Compound & Symmetry & System & Functional & Volume [Å³ per atom] & experimental value \\
\hline
orthorhombic VTa₂B₄ & Immm & - & mBEEF & 10 & - \\
orthorhombic Pd₂WNb & Pmmm & - & AM05 & 15 & - \\
tetragonal SnAgAu₂ & P4/mmm & - & r²SCAN+rVV10 & 19 & - \\
C54 TiSi2 & Fddd & - & hybrid DFT (HSE06) & 14 & volume 14.14 Å³/atom (diffraction) \\
tetragonal Cd₂SiTe₄ & I-42m & - & DFT (r2SCAN) & 35 & - \\
monoclinic Cu₂Mo & C2/c & - & DFT (PBEsol) & 13 & - \\
orthorhombic SnO₂ (stannic oxide) & Ibam & - & rigid-ion Morse (force field) & 17 & SnO2 (P42/mnm): volume 11.91 Å³/atom (diffraction) \\
orthorhombic Al₃Ta₂Si & Fmmm & - & hybrid DFT (HSE06) & 20 & - \\
monoclinic PbSnGe₃Si₃ & Pm & +1% biaxial strain in the (001) plane & PET-OMAD-S (machine-learned potential) & 25 & - \\
tetragonal RuV₂ & I4/mmm & - & rMS-RPBEl & 13 & - \\
YTi2Rh3 & P4/mmm & - & DFT (LDA) & 16 & - \\
Ba4SSe3 & R-3m & - & r²SCAN+D4 & 35 & - \\
orthorhombic ordered Cd₀.₂Zn₀.₈S₀.₂Te₀.₈ & Imm2 & - & DFT (r2SCAN) & 28 & - \\
diyttrium carbide electride & R-3m & +1.6% biaxial strain in the (0001) plane & DFT (PBEsol) & 23 & unstrained Y2C (R-3m): volume 22.71 Å³/atom (diffraction) \\
trigonal ordered CdS₀.₅Se₀.₂₅Te₀.₂₅ & P3m1 & - & DFT (PBEsol) & 28 & - \\
MgHf2Au3 & P4/mmm & - & revTPSS & 18 & - \\
tetragonal ordered In₀.₅Ga₀.₂₅Al₀.₂₅P & P-4m2 & - & DFT (PBEsol) & 23 & - \\
cubic RhAsSe & P2₁3 & at 20 GPa & PET-OMAD-S (machine-learned potential) & 15 & - \\
cubic AlNb & P2₁3 & - & rSCAN & 17 & - \\
rhombohedral ordered Cd₀.₂₅Zn₀.₇₅Se & R3m & at 3 GPa & DFT (PBEsol) & 23 & - \\
orthorhombic ordered CaS₀.₂₅Se₀.₇₅ & Cmmm & -2.4% biaxial strain in the (001) plane & PET-OMAD-S (machine-learned potential) & 24 & - \\
tetragonal LaCaSe₂ & P4/mmm & - & revTPSS & 27 & - \\
trigonal SnMgTeO₆ & P312 & - & DFT (PBEsol) & 12 & - \\
B2 FeCo & Pm-3m & +2.4% biaxial strain in the (110) plane & r²SCAN-L & 12 & unstrained FeCo (Pm-3m): volume 11.66 Å³/atom (diffraction) \\
TiMoGe2Si2 & Amm2 & - & rev-vdW-DF2 & 15 & - \\
trigonal W₂NiCoAs₄ & P-3m1 & - & DFT (r2SCAN) & 15 & - \\
rhombohedral Ga₂Al₃PBi₄ & R3m & - & r²SCAN+D3(BJ)+SOC & 29 & - \\
rhombohedral ordered Cd₀.₄Hg₀.₄Zn₀.₂Te & R3m & - & DFT (LDA) & 32 & - \\
rhombohedral Zr₂N & R-3m & - & DFT (r2SCAN) & 16 & - \\
tetragonal InTa₂ & I4/mmm & - & r²SCAN+rVV10 & 19 & - \\
YScAl2N4 & C2/m & - & DFT (PBEsol) & 11 & - \\
cubic Au (gold) & Fm-3m & - & DFT (r2SCAN) & 18 & volume 16.88 Å³/atom (293 K, diffraction) \\